formula	space group	system	functional	cell volume per atom [A^3/atom]	observed
Ta4NiIr7	C2/m	-2% biaxial strain in the (001) plane	DFT-r2SCAN	14.7	-
BaGeAs2O8	C2/m	-	vdW-DF2	15.2	-
Ga2AlAsSb2	I-4m2	under uniaxial strain of -2% in the [110] direction	DFT-HSE06	21.4	-
4H-GeC	P63mc	-	DFT-PBEsol	11.9	-
Zr3S2Se4	R3	under uniaxial strain of -1% in the [0001] direction	r²SCAN+D3(BJ)	24.4	-
aluminum orthovanadate	F-43m	-	LDA+U	20.9	-
AgZn2AlSe4	I-42m	-	DFT-r2SCAN	23.7	-
CaPtPb2O6	Cmmm	-	mBEEF	14.3	-
WNb2Si2	P4/mbm	-	r²SCAN+D3(BJ)-ATM	15.1	-
CaSnS2	P4/mmm	-3% biaxial strain in the (001) plane	DFT (LDA)	21.4	-
LaPdP	I4_1md	-	DFT-r2SCAN	21.3	-
Al4Si3GeP4	Cm	-	DFT-PBEsol	20.7	-
K2HfH6	P-62m	+1.5% (0001) biaxial strain	TM	12.4	-
Mg8Cu2AlZn	P422	-	PET-OMat-S (machine-learned potential)	19.2	-
ZrMoSi	Pnma	-	DFT-r2SCAN	16.9	-
strontium zirconium oxide	R-3c	-	DFT-PBEsol	13.8	SrZrO3 (Pnma): volume 13.79 Å³/atom (diffraction)